First-principles data

Q: What does MACE-MPA-0 (machine-learned potential) give for trigonal InGaAlP3 (indium gallium aluminum phosphide) (P3m1) (constrained to the InGaAlAs3 lattice)?
A: The elastic constant C44 is 29.09 GPa, the Poisson's ratio (Hill average) is 0.217, the longitudinal speed of sound in a polycrystal is 5.255 km/s, the transverse speed of sound in a polycrystal is 3.159 km/s and the elastic Debye temperature is 353.8 K.

Q: What does PET-MAD-S 1.6 (machine-learned potential) give for SrBaF4 (P4/mmm)?
A: The elastic constant C44 is 32.20 GPa, the Poisson's ratio (Hill average) is 0.289, the longitudinal speed of sound in a polycrystal is 4.840 km/s, the transverse speed of sound in a polycrystal is 2.636 km/s and the elastic Debye temperature is 334.3 K.

Q: What does r²SCAN give for CuO (P42/mmc) (on the lattice of AgO)?
A: The elastic constant C44 is -18.63 GPa.

Q: What does MACE-MPA-0 (machine-learned potential) give for MgRh4O8 (R3m)?
A: The elastic constant C44 is 25.02 GPa, the Poisson's ratio (Hill average) is 0.384, the longitudinal speed of sound in a polycrystal is 5.092 km/s, the transverse speed of sound in a polycrystal is 2.207 km/s and the elastic Debye temperature is 321.3 K.

Task: estimate the r²SCAN result for body-centered cubic Mo.
Answer: elastic constant C44 101.8 GPa, Poisson's ratio (Hill average) 0.305, longitudinal speed of sound in a polycrystal 6.559 km/s, transverse speed of sound in a polycrystal 3.476 km/s and elastic Debye temperature 461.9 K
Measurements on it find a C44 of 110 GPa (bcc, single crystal, 298 K), a Poisson's ratio of 0.293 (bcc, 298 K), a longitudinal speed of sound of 6250 m/s (bcc), a transverse speed of sound of 3350 m/s (bcc) and a Debye temperature of 450 K (compiled low-temperature limit).

Q: What does PET-MAD-S 1.6+D3(BJ) (machine-learned potential) give for rhombohedral NaSbF4 (R-3m)?
A: The elastic constant C44 is 31.23 GPa, the Poisson's ratio (Hill average) is 0.284, the longitudinal speed of sound in a polycrystal is 4.754 km/s, the transverse speed of sound in a polycrystal is 2.611 km/s and the elastic Debye temperature is 360.2 K.

Q: What does SevenNet-l3i5 (machine-learned potential) give for GaAl2SbAs2 (I-4m2)?
A: The elastic constant C44 is 32.75 GPa, the Poisson's ratio (Hill average) is 0.302, the Vickers hardness (empirical estimate) is 4.049 GPa, the longitudinal speed of sound in a polycrystal is 4.749 km/s, the transverse speed of sound in a polycrystal is 2.527 km/s and the elastic Debye temperature is 283.6 K.

Task: estimate the PET-MAD-S 1.6 (machine-learned potential) result for Hf2Y (R-3m).
Answer: elastic constant C44 37.66 GPa, Poisson's ratio (Hill average) 0.213, longitudinal speed of sound in a polycrystal 3.471 km/s, transverse speed of sound in a polycrystal 2.097 km/s and elastic Debye temperature 235.6 K

Q: What does Stillinger-Weber (force field) give for rhombohedral Hg2Zn3S3Se2 (R3m)?
A: The elastic constant C44 is 22.00 GPa.

Task: estimate the PET-OMat-S (machine-learned potential) result for trigonal HfWNbC3 (hafnium tungsten niobium carbide) (P3m1).
Answer: elastic constant C44 212.2 GPa, Poisson's ratio (Hill average) 0.244, longitudinal speed of sound in a polycrystal 6.616 km/s, transverse speed of sound in a polycrystal 3.848 km/s and elastic Debye temperature 564.3 K

Q: What does PET-MAD-S 1.6+D3(BJ) (machine-learned potential) give for Ga2TeSe (R3m)?
A: The elastic constant C44 is 10.11 GPa and the Poisson's ratio (Hill average) is 0.234.

Task: estimate the revPBE result for δ-TaN (Fm-3m).
Answer: elastic constant C44 47.74 GPa, Poisson's ratio (Hill average) 0.354, longitudinal speed of sound in a polycrystal 5.556 km/s, transverse speed of sound in a polycrystal 2.641 km/s and elastic Debye temperature 399.1 K